Calculated properties

1. rutile tin(IV) oxide (P42/mnm), (1 0 0) face, slab thickness = 9.5 Å: HSE06@PBE computed band-gap energy 3.08 eV; vs observed: bulk SnO2 (rutile, P42/mnm): band gap = 3.8 eV (powder, UV-vis-NIR diffuse reflectance)
2. Ge5SiN8 (F-43m): revPBE+D3(BJ) direction-averaged optical dielectric constant 6.436